Computed values

SrTi₂HfO₆ (R32)
functional: r2SCAN
net spin moment: 0.19 Bohr magnetons per atom

RhSbCo₂O₆ (R3)
functional: PBE+U
net spin moment: 0.00 Bohr magnetons per atom

Fe₅Co₂PdNi₂ (P4/mmm)
functional: PBE
net spin moment: 1.88 Bohr magnetons per atom

MnCoPd₃Pt₃ (P-4m2)
functional: r2SCAN
net spin moment: 1.01 Bohr magnetons per atom

Pb₂SbVO₆ (Pmm2)
functional: PBEsol
net spin moment: 0.12 Bohr magnetons per atom

TiVO₄ (I-4m2), under biaxial strain of +2.25% in the (110) plane, other dimensions fixed
functional: PBEsol
net spin moment: 0.16 Bohr magnetons per atom

CaCoO2 (P4/mmm)
functional: PBE
net spin moment: 0.51 Bohr magnetons per atom

NiS (P63/mmc), on the lattice of NiSe
functional: optB88-vdW
net spin moment: 0.00 Bohr magnetons per atom

Fe2NiV6O18 (P-1)
functional: r2SCAN
net spin moment: 0.37 Bohr magnetons per atom

CsCoCl₃ (R-3m), at the lattice parameters of CsMnCl₃
functional: WC
net spin moment: 0.60 Bohr magnetons per atom

Heusler MnCo₂Si
functional: r2SCAN
net spin moment: 1.25 Bohr magnetons per atom
experiment: saturation moment per atom 1.242 μB (L2_1 Heusler, 5 K, SQUID magnetometry)

W2Mn3Si (P63/mmc), -3.6% uniaxial strain along [0001], other dimensions held
functional: PBEsol
net spin moment: 0.60 Bohr magnetons per atom

LiFe₆SnGe₃ (R3m), -2.4% (0001) biaxial strain
functional: PBE
net spin moment: 0.98 Bohr magnetons per atom

NiPt (P-3m1)
functional: LDA
net spin moment: 0.48 Bohr magnetons per atom
experiment: Ni0.5Pt0.5 (alloy, Fm-3m): saturation moment per atom 0.22 μB (average moment per atom)

NbVO₄ (I-4m2)
functional: PBE
net spin moment: 0.31 Bohr magnetons per atom

VSSe, ultrathin sheet, biaxial strain ε_∥ = +0.5%
functional: PW91
net spin moment: 0.33 Bohr magnetons per atom